Pd₂SiGe [No. 26] | DFT (LDA) | density of states within about 0.4 eV of the Fermi level: 0.269 states/eV per atom
ThCr2Si2-type CeNi₂As₂ | DFT (PBEsol) | volume: 16.1 Å³ per atom
MnFeNi2 [Pmmm] | WC | net moment: 0.96 μB per atom
alpha-Zr [P63/mmc], (10-10) surface, 11.0 Å film | DFT (LDA) | surface energy: 1.91 J/m² [measured: Zr (α (hcp), P63/mmc): mean surface energy 1.9 J/m²]
CdAl4 [R-3m], neutral Al vacancy (next to 9 Al and 3 Cd), 35-atom cell | DFT (r2SCAN) (remark: doubtful) | density of states within about 0.4 eV of the Fermi level: 0.356 states/eV per atom
CdZrCSe [No. 156], (11-20) face, film 8.0 angstroms in thickness | MACE-MPA-0 (machine-learned potential) | surface energy: -0.30 J/m²
GeSi7 [Amm2], neutral Si vacancy (site 1 of 5), 32-atom cell, Si-rich | PET-OMAD-S (machine-learned potential) | defect formation energy: 2.87 eV
NaLiC₂ [No. 44], (100) face, film 8.1 angstroms in thickness | HSE06@PBE | calculated band gap: 4.83 eV
ZnGeN₂ [No. 156], (11-20) face, film 7.9 angstroms in thickness | DFT (PBEsol) | surface energy: 1.24 J/m²
4H-Cu, (10-10) face, film 4.5 angstroms in thickness | DFT (PBE) | work function: 4.70 eV [measured: Cu (Fm-3m): work function 4.48 eV (approximate, photoelectric threshold)]
Co3Pt3Ni2 [R3m], Cu substituting for Pt (next to 3 Ni and 9 Pt), 16.7% Cu | DFT (PBE) | density of states within about 0.4 eV of the Fermi level: 1.208 states/eV per atom | spin polarisation near the Fermi level: -61.37 % | net spin moment of the cell: 14.71 μB | largest spin moment on one atom: 1.988 μB
GaAl₄Sb₅ [No. 8], Te incorporated on the Sb sublattice (Te_Sb) (next to 4 Al), 1/15 substitution | SevenNet-0+D3(BJ) (machine-learned potential) | substitution energy: -0.27 eV
In2AlGa3N6 [Cm] | HSE06@PBE | calculated band gap: 2.06 eV
wurtzite CdS [No. 186], (10-10) face, film 10.7 angstroms in thickness | HSE06@PBE | calculated band gap: 2.37 eV [measured: bulk CdS (P63mc): band gap 2.42 eV]
CoWP [No. 62] | vdW-DF | density of states within about 0.4 eV of the Fermi level: 0.663 states/eV per atom
Ge₃SSeTe [No. 156], (11-20) face, film 4.0 angstroms in thickness | hybrid DFT (HSE06) | electron affinity: 3.66 eV
LaYO3 [R32], (10-10) surface, 3.5 Å film | HSE06@PBE | ionization potential: 6.05 eV
marcasite-type RuSb₂, neutral Ru-on-Sb antisite (Ru_Sb), 24-atom supercell at +0.8% equibiaxial strain parallel to (001), Ru-rich growth conditions | DFT (PBE) | defect formation energy: 2.96 eV
SrCdGeTe₄ [No. 111], (100) face, film 12.6 angstroms in thickness | DFT (PBE) | electron affinity: 4.80 eV
NiCuAl₃ [No. 156], (11-20) face, film 4.1 angstroms in thickness | DFT (PBEsol) | density of states within about 0.2 eV of the Fermi level: 0.481 states/eV per atom
W2B [I4/mcm], neutral W vacancy, under -2% of biaxial strain in the (001) plane, 24-atom cell | DFT (PBE) | mean outward shift of the defect site's first shell of neighbours: -0.044 Å | largest shift of a host atom: 0.103 Å
TiS [No. 187], (11-20) face, film 6.4 angstroms in thickness | DFT (r2SCAN) | electron affinity: 3.65 eV
HfTi₂N₃ [No. 164] | DFT (PBEsol) | lattice constant a: 3.054 Å | lattice constant c: 14.88 Å
SnGe₃O₈ [No. 71] | DFT (LDA) | energy of mixing from SnO2 and GeO2 in the P42/mnm structure: 38.92 meV/atom
frohbergite (FeTe₂), (010) face, film 12.5 angstroms in thickness | DFT (PBE) (remark: doubtful) | density of states within about 0.2 eV of the Fermi level: 0.760 states/eV per atom
AlTaO4 [C2/m] | PBE0@PBE | calculated smallest direct gap: 7.032 eV
ScGe₂SbSe₅ [No. 156] | hybrid DFT (HSE06) | calculated band gap: 1.00 eV
ZnSe, neutral native Zn interstitial (Znᵢ), 32-site supercell | HSE06@PBE | calculated widest gap near the Fermi level: 1.125 eV | calculated gap between filled and empty levels: 0.483 eV [measured: undoped ZnSe (F-43m): band gap 2.7 eV (bulk)]
SrCuO₂ [No. 63], (001) face, film 8.0 angstroms in thickness | DFT (PBE) | mean distance to the nearest neighbour: 2.042 Å | distance between the film's outermost nuclei: 6.094 Å | shortest distance between two atoms: 1.878 Å
MnB₂ [No. 191], Mo incorporated on the Mn sublattice (Mo_Mn), 1/8 substitution | MACE-MPA-0 (machine-learned potential) | substitution energy: 0.31 eV
cubic BP, neutral vacancy on the P sublattice (V_P), 54-site supercell | DFT (PBEsol) | mean outward shift of the defect site's first shell of neighbours: 0.130 Å | largest shift of a host atom: 0.130 Å
B2NP [P3m1], (11-20) surface, 7.2 Å film | HSE06@PBE | calculated band gap: 1.88 eV